Simulation summary

| Formula | Symmetry | Case | Functional | Result | experiment |
|---|---|---|---|---|---|
| tetragonal AlBi₂In₂P | I4̄m2 | - | PET-OMAD-S (machine-learned potential) | shear modulus (VRH average) 19.59 GPa; modulus of elasticity (Hill average) 51.23 GPa; elastic stiffness c11 73.77 GPa; elastic stiffness c12 22.96 GPa; elastic stiffness c13 36.11 GPa; elastic stiffness c33 61.60 GPa | - |
| monoclinic BCW | P2/m | superlattice period 1 + 1 | PET-OMAD-S (machine-learned potential) | shear modulus (VRH average) 254.1 GPa; modulus of elasticity (Hill average) 617.3 GPa; Poisson's ratio (Voigt–Reuss–Hill average) 0.215; speed of sound (longitudinal, polycrystalline) 7.355 km/s; transverse sound velocity vt of the polycrystalline aggregate 4.434 km/s; Debye temperature ΘD from the average sound velocity 705.6 K | - |
| La2NiPtGe4 | Amm2 | 1 + 1 superlattice | SevenNet-l3i5 (machine-learned potential) | shear modulus (VRH average) 27.81 GPa; modulus of elasticity (Hill average) 75.35 GPa; highest phonon frequency at q = 0 for the cell used in the calculation 228.5 cm-1; Poisson's ratio (Voigt–Reuss–Hill average) 0.354; speed of sound (longitudinal, polycrystalline) 3.861 km/s; transverse sound velocity vt of the polycrystalline aggregate 1.834 km/s | - |
| monoclinic AlMg₄Y₆Zn | P2/c | superlattice period 2 + 2 | SevenNet-l3i5 (machine-learned potential) | shear modulus (VRH average) 17.43 GPa; modulus of elasticity (Hill average) 46.55 GPa; Poisson's ratio (Voigt–Reuss–Hill average) 0.335; speed of sound (longitudinal, polycrystalline) 4.255 km/s; transverse sound velocity vt of the polycrystalline aggregate 2.120 km/s; Debye temperature ΘD from the average sound velocity 239.7 K | - |
| hexagonal CGeMnZr | P6̄m2 | - | PET-OMat-S (machine-learned potential) | shear modulus (VRH average) 78.47 GPa; modulus of elasticity (Hill average) 199.3 GPa; elastic stiffness c11 245.6 GPa; elastic stiffness c12 102.7 GPa; elastic stiffness c13 101.9 GPa; elastic stiffness c33 203.2 GPa | - |
| NaCl-type OSr | - | - | rigid-ion Morse (force field) | shear modulus (VRH average) 41.56 GPa; modulus of elasticity (Hill average) 105.5 GPa; elastic stiffness c11 171.5 GPa; elastic stiffness c12 28.42 GPa; elastic stiffness c44 28.41 GPa; Poisson's ratio (Voigt–Reuss–Hill average) 0.269 | shear modulus 59 GPa (cubic, polycrystal, 293 K), Young's modulus 146.9 GPa (240 K, Hill average of single-crystal elastic constants), C11 175.47 GPa (rock salt, 298 K), C12 46 GPa (rocksalt), C44 59 GPa (cubic, single crystal, 300 K), Poisson's ratio 0.235 (isotropic average of measured elastic constants) |
| orthorhombic AuPdSn₈ | C222 | superlattice period 1 + 1 | PET-MAD-S 1.6 (machine-learned potential) | shear modulus (VRH average) 18.97 GPa; modulus of elasticity (Hill average) 50.95 GPa; highest phonon frequency at q = 0 for the cell used in the calculation 141.3 cm-1; Poisson's ratio (Voigt–Reuss–Hill average) 0.343; speed of sound (longitudinal, polycrystalline) 3.082 km/s; transverse sound velocity vt of the polycrystalline aggregate 1.506 km/s | - |
| orthorhombic MoNi₄V | Pmmm | superlattice period 1 + 1 | PET-OMat-S (machine-learned potential) | shear modulus (VRH average) 91.05 GPa; modulus of elasticity (Hill average) 238.6 GPa; Poisson's ratio (Voigt–Reuss–Hill average) 0.310; speed of sound (longitudinal, polycrystalline) 6.099 km/s; transverse sound velocity vt of the polycrystalline aggregate 3.198 km/s; Debye temperature ΘD from the average sound velocity 466.9 K | - |
| tetragonal MoW | P4/nmm | superlattice period 4 + 4 | EAM (force field) | shear modulus (VRH average) 139.0 GPa; modulus of elasticity (Hill average) 359.2 GPa; Poisson's ratio (Voigt–Reuss–Hill average) 0.292; speed of sound (longitudinal, polycrystalline) 5.668 km/s; transverse sound velocity vt of the polycrystalline aggregate 3.073 km/s; Debye temperature ΘD from the average sound velocity 407.0 K | - |
| Ba2Ir3Pt | R-3m | - | SevenNet-0 (machine-learned potential) | shear modulus (VRH average) 40.53 GPa; modulus of elasticity (Hill average) 110.2 GPa; elastic stiffness c11 184.2 GPa; elastic stiffness c12 110.6 GPa; elastic stiffness c13 98.01 GPa; elastic stiffness c33 191.3 GPa | - |
| AgGaSeS | P-4m2 | 2 + 2 superlattice | r²SCAN | shear modulus (VRH average) 19.88 GPa; modulus of elasticity (Hill average) 53.98 GPa; elastic stiffness c11 102.9 GPa; elastic stiffness c12 29.52 GPa; elastic stiffness c13 53.50 GPa; elastic stiffness c33 92.84 GPa | - |
| tetragonal CoNiPd₄ | P4/nmm | - | EAM (force field) | shear modulus (VRH average) 55.47 GPa; modulus of elasticity (Hill average) 151.1 GPa; elastic stiffness c11 272.1 GPa; elastic stiffness c12 115.8 GPa; elastic stiffness c13 163.0 GPa; elastic stiffness c33 217.3 GPa | - |
| trigonal BCNi₄ | P3̄m1 | superlattice period 2 + 2 | SevenNet-0 (machine-learned potential) | shear modulus (VRH average) 27.90 GPa; modulus of elasticity (Hill average) 79.02 GPa; Poisson's ratio (Voigt–Reuss–Hill average) 0.416; speed of sound (longitudinal, polycrystalline) 5.079 km/s; transverse sound velocity vt of the polycrystalline aggregate 1.922 km/s; Debye temperature ΘD from the average sound velocity 307.2 K | - |
| NbWGa | I4mm | - | PET-OMat-S (machine-learned potential) | shear modulus (VRH average) 90.58 GPa; modulus of elasticity (Hill average) 233.9 GPa; elastic stiffness c11 268.2 GPa; elastic stiffness c12 149.4 GPa; elastic stiffness c13 125.9 GPa; elastic stiffness c33 346.0 GPa | - |
| K2Na2PoTe | P4mm | 1 + 1 superlattice | PET-MAD-S 1.6 (machine-learned potential) | shear modulus (VRH average) 9.71 GPa; modulus of elasticity (Hill average) 24.47 GPa; highest phonon frequency at q = 0 for the cell used in the calculation 190.6 cm-1; Poisson's ratio (Voigt–Reuss–Hill average) 0.260; speed of sound (longitudinal, polycrystalline) 2.890 km/s; transverse sound velocity vt of the polycrystalline aggregate 1.646 km/s | - |
| rhombohedral CoIrLiSi | R3̄m | superlattice period 2 + 2 | SevenNet-0 (machine-learned potential) | shear modulus (VRH average) 58.67 GPa; modulus of elasticity (Hill average) 158.9 GPa; Poisson's ratio (Voigt–Reuss–Hill average) 0.355; speed of sound (longitudinal, polycrystalline) 5.040 km/s; transverse sound velocity vt of the polycrystalline aggregate 2.392 km/s; Debye temperature ΘD from the average sound velocity 354.1 K | - |
| trigonal C₂Hf₂Nb₂SSe | P3m1 | superlattice period 2 + 2 | PET-OMAD-S (machine-learned potential) | shear modulus (VRH average) 105.3 GPa; modulus of elasticity (Hill average) 263.4 GPa; Poisson's ratio (Voigt–Reuss–Hill average) 0.251; speed of sound (longitudinal, polycrystalline) 5.683 km/s; transverse sound velocity vt of the polycrystalline aggregate 3.278 km/s; Debye temperature ΘD from the average sound velocity 445.8 K | - |
| trigonal Co₂Ni₃Pd | P3m1 | - | PET-OMat-S (machine-learned potential) | shear modulus (VRH average) 87.58 GPa; modulus of elasticity (Hill average) 226.9 GPa; elastic stiffness c11 332.2 GPa; elastic stiffness c12 131.6 GPa; elastic stiffness c13 98.19 GPa; elastic stiffness c33 344.6 GPa | - |
| tetragonal Sb₂SiZn | I4̄2d | - | PET-OMat-S (machine-learned potential) | shear modulus (VRH average) 30.97 GPa; modulus of elasticity (Hill average) 76.89 GPa; elastic stiffness c11 78.08 GPa; elastic stiffness c12 34.56 GPa; elastic stiffness c13 35.61 GPa; elastic stiffness c33 78.51 GPa | - |
| MgYCuAsP | P3m1 | 1 + 1 superlattice | PET-OMAD-S (machine-learned potential) | shear modulus (VRH average) 44.75 GPa; modulus of elasticity (Hill average) 113.9 GPa; elastic stiffness c11 151.0 GPa; elastic stiffness c12 53.06 GPa; elastic stiffness c13 52.33 GPa; elastic stiffness c33 135.7 GPa | - |
| orthorhombic CoFeMn | Cmmm | superlattice period 1 + 1 | PET-OMat-S (machine-learned potential) | shear modulus (VRH average) 80.07 GPa; modulus of elasticity (Hill average) 206.8 GPa; Poisson's ratio (Voigt–Reuss–Hill average) 0.291; speed of sound (longitudinal, polycrystalline) 5.736 km/s; transverse sound velocity vt of the polycrystalline aggregate 3.113 km/s; Debye temperature ΘD from the average sound velocity 459.9 K | - |
| orthorhombic CoPt₃Rh₂ | Cmmm | - | SevenNet-l3i5 (machine-learned potential) | shear modulus (VRH average) 84.63 GPa; modulus of elasticity (Hill average) 228.4 GPa; highest phonon frequency at q = 0 for the cell used in the calculation 188.1 cm-1; Poisson's ratio (Voigt–Reuss–Hill average) 0.349; speed of sound (longitudinal, polycrystalline) 4.750 km/s; transverse sound velocity vt of the polycrystalline aggregate 2.287 km/s | - |
| orthorhombic AlFe₃GeSi | Pmma | superlattice period 2 + 2 | PET-OMat-S (machine-learned potential) | shear modulus (VRH average) 98.26 GPa; modulus of elasticity (Hill average) 252.0 GPa; Poisson's ratio (Voigt–Reuss–Hill average) 0.282; speed of sound (longitudinal, polycrystalline) 6.711 km/s; transverse sound velocity vt of the polycrystalline aggregate 3.696 km/s; Debye temperature ΘD from the average sound velocity 545.6 K | - |
| TiCrAu10 | Pmmm | 1 + 1 superlattice | PET-OMat-S (machine-learned potential) | shear modulus (VRH average) 24.84 GPa; modulus of elasticity (Hill average) 69.94 GPa; Poisson's ratio (Voigt–Reuss–Hill average) 0.408; speed of sound (longitudinal, polycrystalline) 3.130 km/s; transverse sound velocity vt of the polycrystalline aggregate 1.234 km/s; Debye temperature ΘD from the average sound velocity 160.2 K | - |